DFT results

- C4H5IN2O (space group P-1), biaxially strained by -3% in the (010) plane: N12 (remark: doubtful) mean electron effective mass 1.57 electron masses
- AsFe3W2 (space group P63/mmc), at the lattice parameters of W2Fe3P: PBEsol+DMFT theoretical band gap 0.00 eV
- RbIBr2 (space group R-3m), +1.2% uniaxial strain along [0001]: HSE06 mean transverse strain -0.622 %
- Cs3NaTe4 (space group Immm): B1WC theoretical band gap 1.19 eV
- CdB2O4 (space group I4/m), -2.4% uniaxial strain along [001]: rev-vdW-DF2 mean electron effective mass 0.62 electron masses
- Bi2Se3S (space group Cm): TASK theoretical smallest direct gap 1.578 eV
- Cr4Mo (space group R-3m): PET-OMat-S (machine-learned potential) lowest optical phonon at the zone centre (negative if imaginary) 232.6 cm⁻¹
- BaO8Sc4Sr (space group P-31m): PBEsol bulk modulus 86 GPa
- S5Se2TeTi4 (space group P3m1): rev-vdW-DF2 density of states within about 0.4 eV of the Fermi level 0.616 states/eV per atom
- NiTa8 (space group I4/mmm): MACE-MPA-0 (machine-learned potential) lowest optical phonon at the zone centre (negative if imaginary) 70.23 cm⁻¹
- SrPbTeO6 (space group P312): PBEsol elastic constant C13 49.08 GPa, elastic constant C33 88.17 GPa, elastic constant C44 37.13 GPa, Poisson's ratio (Hill average) 0.304, longitudinal speed of sound in a polycrystal 4.696 km/s, transverse speed of sound in a polycrystal 2.494 km/s
- Al4Au2La2PdPt (space group Amm2): PET-OMat-S (machine-learned potential) (remark: without LO-TO splitting) highest zone-center phonon frequency 314 cm⁻¹
- Sc2Pt3Pd3 (space group Pmmm): SevenNet-l3i5 (machine-learned potential) shear modulus (Hill average) 64.32 GPa, Young's modulus (Hill average) 171.1 GPa, Poisson's ratio (Hill average) 0.330, longitudinal speed of sound in a polycrystal 4.447 km/s, transverse speed of sound in a polycrystal 2.241 km/s, elastic Debye temperature 296.2 K
- Cl10H6Pb4Si4 (space group P-1), 1.5 GPa: rVV10 volume 22.2 Å³ per atom
- MgSe4TeZn4 (space group R3m), at the lattice parameters of CdZn4Se4Te: PBEsol (remark: doubtful: the gap is so narrow that the bands may be inverted) hole mass (harmonic mean over directions) 0.332 m_e
- AlPbZnZr (space group Pmmm), biaxially strained by -2.4% in the (001) plane: HSE06 density of states within about 0.2 eV of the Fermi level 0.333 states/eV per atom, mean Fermi velocity 7.255 10⁵ m/s
- NpSe (space group Fm-3m): r²SCAN density of states within about 0.2 eV of the Fermi level 2.091 states/eV per atom, mean Fermi velocity 1.374 10⁵ m/s, spin polarisation near the Fermi level 80.60 %, largest spin moment on one atom 3.875 μB [expt.: ordered moment = 1.3 μB (for Np)]
- Hf2Mo3N4 (space group P-3m1): r²SCAN density of states within about 0.2 eV of the Fermi level 0.424 states/eV per atom
- Ta8Co (space group I4/mmm): SevenNet-l3i5 (machine-learned potential) shear modulus (Hill average) 39.33 GPa, Young's modulus (Hill average) 110.9 GPa, elastic constant C11 254.9 GPa, elastic constant C12 184.7 GPa, elastic constant C13 179.5 GPa, elastic constant C33 251.5 GPa
- Nb5C4N (space group R-3m), at 5 GPa: r²SCAN density of states within about 0.2 eV of the Fermi level 0.364 states/eV per atom
- BaFeLa2S5 (space group I4/mcm), spin polarization neglected: HSE06 theoretical band gap 1.33 eV
- Mn3Nb2Ta (space group I4/mmm), I4/mmm configuration, 67% heteroatomic pairs: PBEsol density of states within about 0.4 eV of the Fermi level 0.458 states/eV per atom, energy relative to the P4/mmm order 0.348 meV/atom
- AgBCdHgSe4 (space group I-4), +2% strain applied along the [100] axis: PET-OMAD-S (machine-learned potential) volume 23.4 Å³ per atom
- NbNi2 (space group P63/mmc), biaxially strained by -2% in the (0001) plane: CHGNet 0.3.0 (machine-learned potential) energy relative to the unstrained cell 4.875 meV/atom, mean in-plane stress, positive in tension -2.865 GPa